DFT results

formula	space group	system	method	remark	result	experimental value
barium titanium niobium oxide Ba2TiNbO6	P4/mmm, no. 123	-	DFT (PBEsol)	without LO-TO splitting	ω_max(Γ) 597 1/cm	-
magnesium yttrium arsenide Mg3Y2As4	P-43m, no. 215	biaxially strained by +0.75% in the (001) plane	DFT (PBE)	-	directionally averaged hole effective mass (harmonic mean) 0.486 mₑ; strain energy per atom 0.811 meV atom⁻¹; mean biaxial stress (tension positive) 0.601 GPa	-
ilmenite-type ZnSnO3	R-3, no. 148	-	B3LYP	-	calculated bandgap 3.56 eV	band gap = 3.7 eV (powder, optical absorption)
ordered GeS0.5Se0.25Te0.25	Pm, no. 6	ε_biax = +3% in the (001) plane, all other strains zero	rev-vdW-DF2	-	nearest-neighbor distance averaged over all atoms 2.518 Å; smallest first-neighbour distance of sulfur 2.418 Å; distance from sulfur to the furthest atom in its first coordination sphere 2.538 Å	-